Computed values

[PBEsol] Ni3 Sb4 (C2/m): V/N = 18.2 Å³/atom
[MACE-MPA-0 (machine-learned potential)] Ti3V2Co3 (Immm): lowest zone-centre optic mode frequency (negative when imaginary) = 94.85 cm-1
[HSE06] Nb3 Se6 W1 (R3) (remark: doubtful: it includes the strain energy of another functional's geometry): ΔE_f = -0.60 eV/atom
[PBEsol] In2 Ni1 Pd1 (Pmm2), (001)-plane biaxial strain: +1%: theoretical bandgap = 0.00 eV
[r2SCAN] Al1 P5 Y4 (I4/m): theoretical bandgap = 0.00 eV
[MACE-MPA-0 (machine-learned potential)] VIr5 (Cmmm) (remark: without LO-TO splitting): highest-frequency Γ mode without LO–TO splitting = 208 cm-1
[r2SCAN+D3(BJ)] Cl1 F1 O2 (Cc) (remark: doubtful): effective mass of electrons = 3.59 mₑ
[WC] Cu1 Hf5 Mn4 (P4/mmm), uniaxial strain ε = +2.4% along [110]: magnetic moment = 0.17 μ_B/atom
[rigid-ion Morse (force field)] O8 Ti3 Zr1 (Pm), uniaxial strain ε = +2.4% along [010]: V/N = 12.1 Å³/atom
[HISS] HfAu4Cd (C2/m), on the lattice of HfAu4Zn: density of electronic states g(E) within roughly 0.2 eV on either side of the Fermi level = 0.236 states/eV per atom
[PBEsol] PbHg2Zn2Se5 (R3m) (remark: without LO-TO splitting): highest-frequency Γ mode without LO–TO splitting = 213 cm-1
[PET-MAD-S 1.6+D3(BJ) (machine-learned potential)] Ba1 Ca1 Pb1 Se4 Sr1 (P-1), P-1 ordering: polycrystalline shear wave velocity = 2.334 km/s, Debye temperature from elastic wave velocities = 247.7 K
[PBEsol] SnGe2SeTe2 (Cm), -0.75% uniaxial strain along [010]: V/N = 26.3 Å³/atom
[AM05] Al1 N3 Nb4 (P63/mmc): density of electronic states g(E) within roughly 0.4 eV on either side of the Fermi level = 0.441 states/eV per atom
[SOGGA] Au1 Na1 Te2 (C2/m): density of electronic states g(E) within roughly 0.2 eV on either side of the Fermi level = 0.184 states/eV per atom, average band velocity magnitude at E_F = 8.372 10⁵ m/s
[r2SCAN] Al6 Cu1 (C2/m), pressurized to 10 GPa: density of electronic states g(E) within roughly 0.2 eV on either side of the Fermi level = 0.287 states/eV per atom
[vdW-DF3-opt1] Cu8 Mo1 (I4/mmm) (remark: doubtful: the cells may differ in a second way, such as a distortion that only some of them made, so their differences needn't come from the stated change): density of electronic states g(E) within roughly 0.2 eV on either side of the Fermi level = 0.492 states/eV per atom
[optB86b-vdW] Os2 Pu1 Sn2 (I4/mmm) (remark: doubtful: it includes the strain energy of another functional's geometry): ΔE_f = 0.19 eV/atom
[r2SCAN+D3(BJ)] MgSn2Bi2 (R-3m): density of electronic states g(E) within roughly 0.2 eV on either side of the Fermi level = 0.285 states/eV per atom
[HSE06] Mg4 Nb2 O9 (P321), ordered P321 structure with 8% unlike-atom pairs: V/N = 10.8 Å³/atom; vs measured: Mg4 Nb2 O9 (P-3c1): volume 10.79 Å³/atom (diffraction)
[r2SCAN+rVV10] Pt2 S3 Se5 Ti2 (Pm) (remark: doubtful: the gap is so narrow that the bands may be crossed or inverted): theoretical bandgap = 0.06 eV
[rev-vdW-DF2] Nb2 Pt1 S10 Sn2 (P-3m1): ρ = 5.032 g/cm³, mean nearest-neighbor separation = 2.506 Å, unit-cell edge length a = 3.534 Å, cell length c = 28.65 Å, mean distance d_avg of the 6 nearest atoms from the Nb site = 2.514 Å
[PET-OMat-S (machine-learned potential)] Rb2 Se5 Si2 (C2/c), (001) in-plane biaxial strain of -3.6%, no out-of-plane cell relaxation: E_strained − E_unstrained = 6.856 meV per atom, average in-plane stress (tensile positive) = -0.950 GPa
[PET-OMat-S (machine-learned potential)] C4 Nb1 Zr4 (I4/m): Hill shear modulus = 135.0 GPa, isotropic Young's modulus in the Voigt–Reuss–Hill (VRH) scheme = 325.0 GPa, elastic stiffness c11 = 378.6 GPa, elastic stiffness c12 = 81.42 GPa, elastic stiffness c13 = 89.58 GPa, elastic stiffness c33 = 369.8 GPa